DFT-PBEsol predicts that cubic BaBiNaNbO6 in F-43m, no. 216 (8 GPa) has a volume of 14 Å³/atom.
PBE+D3(BJ) gives Al2SeS in P-6m2 (on the lattice of Ga2SeS) a lowest optical phonon at the zone centre (negative if imaginary) of 29.34 cm⁻¹.
DFT-PBE predicts that orthorhombic O8Si3Sn in Immm, no. 71 (remark: without LO-TO splitting) has a highest zone-center phonon frequency of 886 cm-1.
DFT-PBEsol predicts that perovskite F3KMg in Pm-3m, no. 221 (+3% (001) biaxial strain) has a density of 3.023 g/cm³, a mean distance to the nearest neighbour of 2.174 Å, a shortest distance from Mg to its first shell of neighbours of 1.962 Å, a longest distance from Mg to its first shell of neighbours of 2.053 Å and a strain normal to the (001) plane of -1.551 %. Measurements on unstrained F3KMg (perovskite, Pm-3m) find a density of 3.15 g/cm³.
DFT-PBEsol gives rhombohedral Ba2LaO6Ta in R-3, no. 148 a formation energy of -3.2 eV/atom.
rev-vdW-DF2 gives WMoO6 in P21/m (-3% uniaxial strain along [001], other dimensions held) a mean electron effective mass of 0.52 m_e.
DFT-PBEsol predicts that LiAgB2C2 in P-3m1 has a formation energy of 0.0 eV/atom.
PBE+D3(BJ) predicts that Li6PBi in P-6m2 (+1.5% biaxial strain in the (0001) plane) has a lowest optical phonon at the zone centre (negative if imaginary) of 78.47 cm⁻¹.
DFT-PBEsol predicts that monoclinic AlIn2P3 in Cc, no. 9 has a calculated band gap of 1.4 eV.
EAM (force field) gives cubic Cu2Ni in Fm-3m, no. 225 (remark: without LO-TO splitting) a highest zone-center phonon frequency of 243 cm-1.
MACE-MPA-0 (machine-learned potential) predicts that orthorhombic HfO4Ti in P2_12_12, no. 18 (shear strain of +3% between the [100] and [010] directions) has an energy relative to the unstrained cell of 3.355 meV/atom and a shear stress of 3.114 GPa.
vdW-DF predicts that trigonal AgCoNi in P3m1, no. 156 (-0.75% strain applied along the [0001] axis) (remark: doubtful) has a net magnetic moment of 0.0 μB/atom.
DFT-PBE predicts that cubic Sb in Pm-3m, no. 221 (2 GPa) has a mean Fermi velocity of 16.20 10⁵ m/s.
DFT-PBEsol predicts that trigonal NbP2Ta in P3m1, no. 156 has a density of states within about 0.4 eV of the Fermi level of 0.554 states/eV per atom.
DFT-PBE gives a two-dimensional structure of Cl2InTe2Y (ε_biax = +2.4% in plane) a mean distance to the nearest neighbour of 2.695 Å, a height between the outermost atoms of 3.435 Å, a shortest distance from Y to its first shell of neighbours of 2.671 Å and a longest distance from Y to its first shell of neighbours of 3.196 Å.
DFT-HSE06 predicts that rhombohedral InN2Sc in R-3m, no. 166 has a calculated smallest direct gap of 3.788 eV.
DFT-PBE predicts that trigonal AlAs3Ga2In3P3 in P31m, no. 157 (+0.5% (0001) biaxial strain) has a lattice constant a of 7.162 Å, a lattice constant c of 13.62 Å, a density of 4.546 g/cm³, a mean distance to the nearest neighbour of 2.510 Å, a shortest distance from P to its first shell of neighbours of 2.481 Å and a longest distance from P to its first shell of neighbours of 2.587 Å.
DFT (LDA) predicts that InTe in P63/mmc (-2.4% biaxial strain in the (0001) plane) has a calculated band gap of 0.2 eV. Measurements on InTe (P63/mmc) find a band gap of 1.8 eV (film, 2 layers, scanning tunnelling spectroscopy).
AM05 gives orthorhombic NbO8TiV2 in Cmm2, no. 35 (-3% strain applied along the [001] axis) a calculated band gap of 0.0 eV.
DFT-PBEsol predicts that tetragonal AlBN2 in P-4m2, no. 115 has a mean electron effective mass of 0.42 m_e.
DFT-r2SCAN predicts that monoclinic AlBa4ScSe10Y2 in Cm, no. 8 has a mean electron effective mass of 0.50 m_e.
LAK gives tetragonal Al5As2N3 in I-4m2, no. 119 a density of states within about 0.2 eV of the Fermi level of 0.066 states/eV per atom.
DFT-PBE gives Rb2Pd3S4 in Fddd a hole mass (harmonic mean over directions) of 4.239 m_e.
MEAM (force field) gives Mn2FeNi in P4/mmm (-0.75% biaxial strain in the (100) plane) a volume of 12 Å³/atom.
PET-OMAD-S (machine-learned potential) gives orthorhombic TaTiW2 in Pmmm, no. 47 a shear modulus (Hill average) of 47.73 GPa, a Young's modulus (Hill average) of 133.0 GPa, a Poisson's ratio (Hill average) of 0.393, a longitudinal speed of sound in a polycrystal of 4.189 km/s, a transverse speed of sound in a polycrystal of 1.759 km/s and an elastic Debye temperature of 234.8 K.
DFT-PBEsol predicts that tetragonal CrN in I4/mmm, no. 139 (10 GPa) has a largest spin moment on one atom of 1.865 μB. In experiments on CrN (orthorhombic, Pnma) at ambient pressure, the ordered moment is 2.4 μB (for Cr).
HSE06@PBE predicts that GeSiO4 in Ima2 has a calculated band gap of 6.1 eV.
DFT-PBEsol gives monoclinic PdSSe in P2_1/c, no. 14 (shear strain of +0.75% between the [010] and [100] directions) a mean distance to the nearest neighbour of 2.277 Å, a shortest distance from S to its first shell of neighbours of 2.114 Å and a longest distance from S to its first shell of neighbours of 2.340 Å.
DFT (LDA) predicts that B20 GeRu (2 GPa) has a volume of 14 Å³/atom.
DFT-PBE predicts that hexagonal Be2ClInN2 in P-6m2, no. 187 has a lowest optical phonon at the zone centre (negative if imaginary) of -69.59 cm⁻¹.
PBE0 gives double perovskite Cs2AgInBr6 in Fm-3m (at 3 GPa) a calculated band gap of 1.8 eV. When Cs2AgInBr6 (Fm-3m) at ambient pressure is measured, the optical gap is 2.36 eV (powder, diffuse reflectance).
DFT-PBE predicts that SnSi7 in P-43m (-0.5% biaxial strain in the (001) plane) has an energy relative to the unstrained cell of 0.531 meV/atom and a mean in-plane stress, positive in tension of -0.738 GPa.